Computed values

Within HSE12s, a (10-10) film of Co2Ni2Cu (about 8 Å thick (on the ordered crystal's own axes), with Ir for the outermost Ni) is found to have a density of states within about 0.2 eV of the Fermi level of 0.251 states/eV per atom, a spin polarisation near the Fermi level of 4.24 % and a largest spin moment on one atom of 2.292 μB. A neutral Pt vacancy (site 4 of 4) in AuCu2Pt9 in P4/mmm (48-atom supercell) was studied in DFT (r2SCAN), where its mean outward shift of the defect site's first shell of neighbours equals -0.048 Å and its largest shift of a host atom equals 0.114 Å. CV3Zr3 in Fd-3m was studied in vdW-DF2, where its density of states within about 0.4 eV of the Fermi level equals 1.252 states/eV per atom. Te at the Sb position in AlIn4P3Sb2 in I-4m2 (1 out of 6) was studied in DFT (PBEsol) (remark: doubtful: it relaxed to a cell whose proportions differ from the given one's by over 8%), where its substitution energy equals 0.28 eV. A 2D form of I2Sr in R-3m (1L nanosheet) was studied in HSE06+D3, where its computed smallest direct gap equals 5.588 eV and its hole mass (harmonic mean over directions) equals 0.740 m_e. Sr at the Ca position in Ca6NSSn2 in Fm-3m (1 out of 18) was studied in DFT (r2SCAN), where its density of states within about 0.4 eV of the Fermi level equals 0.490 states/eV per atom. Within DFT (r2SCAN), Bi7SbP6Se2 in Cm is found to have an energy of formation of 0.05 eV per atom. La2YRhPd2Sn3 in Amm2 was studied in MACE-MPA-0 (machine-learned potential), where its bulk modulus equals 82 GPa. Si at the Ga position (next to 4 Sb) in Ga2In2PSb3 in Amm2 (1 out of 8) was studied in hybrid DFT (HSE06), where its computed gap between filled and empty levels equals 0.000 eV. Within DFT (r2SCAN), the HfNZr2(010) surface in Immm (thickness t = 6.6 Å) is found to have a density of states within about 0.2 eV of the Fermi level of 0.730 states/eV per atom. Pb3SSeTe in C2/c was studied in hybrid DFT (HSE06), where its volume equals 30.2 Å³ per atom. Within hybrid DFT (HSE06), Pd substituting for Au in LaAuBi in P63/mmc (1 in 12) is found to have a substitution energy of -0.57 eV. Ge2O8SiSn in P2/m was studied in DFT (r2SCAN), where its energy of formation equals -2.02 eV per atom. Pt3Sn4 in R-3m was studied in MACE-MPA-0 (machine-learned potential), where its bulk modulus equals 102 GPa. the Co4IrRu(010) surface in Amm2 (thickness t = 5.2 Å) was studied in DFT (PBEsol), where its mean distance to the nearest neighbour equals 2.381 Å, its distance between the film's outermost nuclei equals 3.844 Å and its shortest distance between two atoms equals 2.326 Å. Within PET-OMat-S (machine-learned potential), CoFe13Ir2 in P4/mmm is found to have an energy of formation of -0.03 eV per atom. Within DFT (PBEsol), C12Mg7Re in C2/m (close dopant pair) is found to have a computed gap between filled and empty levels of 0.000 eV. CaIn6Pd6 in Immm was studied in hybrid DFT (HSE06), where its energy of formation equals -0.69 eV per atom. Cd5Se3Te2 in R3m was studied in DFT (PBEsol) (remark: doubtful: the gap is so narrow that the bands may be crossed or inverted), where its computed smallest direct gap equals 0.094 eV. In the lab, CdSe0.6Te0.4 (hexagonal, P63mc) shows a band gap of 1.55 eV (film, optical absorption). Within r2SCAN+rVV10, P at the O position (site 4 of 5) in AsFeHLiO5 in P-1 (1 out of 20) (remark: not the ground state; doubtful: it includes the strain energy of another functional's geometry) is found to have a substitution energy of 4.97 eV. Within DFT (PBEsol), ordered ZnTe0.5S0.5 in P-4m2 is found to have a density of 5.162 g/cm³, a mean distance to the nearest neighbour of 2.428 Å, a mean distance from S to its 4 nearest neighbours of 2.376 Å and a mean distance from Te to its 4 nearest neighbours of 2.584 Å. Ag3Cu in R-3m was studied in DFT (PBEsol), where its energy of formation equals 0.07 eV per atom. Within DFT (PBEsol), Mn substituting for Fe in Ru2FeAl in R-3m (1 in 8) is found to have a lattice constant a of 4.174 Å, a lattice constant c of 10.22 Å, a mean distance from the doped site to its 8 nearest neighbours of 2.556 Å and a change in volume per atom of 0.009 %. Within DFT (r2SCAN), a neutral B-on-As antisite (site 1 of 2) in B3N2As in P3m1 (48-atom cell) is found to have a mean outward shift of the defect site's first shell of neighbours of -0.216 Å and a largest shift of a host atom of 0.235 Å. Within DFT (r2SCAN), AcLaSe4Tl2 in P2/m is found to have a volume of 33.5 Å³ per atom. the Bi4MgSr2Zn(100) surface in I-4m2 (thickness t = 4.5 Å) was studied in DFT (PBEsol), where its ionization potential equals 3.92 eV. The (10-10) surface of PdNi2Au3Sn6 in P-3m1 (7.1 Å film) was studied in HSEsol, where its computed band gap equals 0.00 eV. Within MS1, the (100) surface of SrAg2SbAs in P4/nmm (11.5 Å film) (remark: doubtful: it includes the strain energy of another functional's geometry) is found to have a surface energy of 0.64 J/m². Within r2SCAN+rVV10, a neutral O vacancy (next to 1 Ni and 1 Sb) in Ba3NiO9Sb2 in P-3m1 (30 atoms per supercell, pure elements as reference) (remark: doubtful: it includes the strain energy of another functional's geometry) is found to have a defect formation energy of 3.42 eV. the fcc Co(111) surface (thickness t = 6.0 Å) was studied in DFT (PBEsol), where its work function equals 5.16 eV. As measured, Co (fcc, Fm-3m) has a work function of 5 eV. Within r2SCAN+SOC, PtRu2W in Cmcm is found to have an energy of formation of -0.24 eV per atom. In substituting for Ga (2-fold site) in SrNi2Ga9 in P6/mmm (1 in 18) was studied in DFT (PBEsol), where its density of states within about 0.4 eV of the Fermi level equals 0.352 states/eV per atom.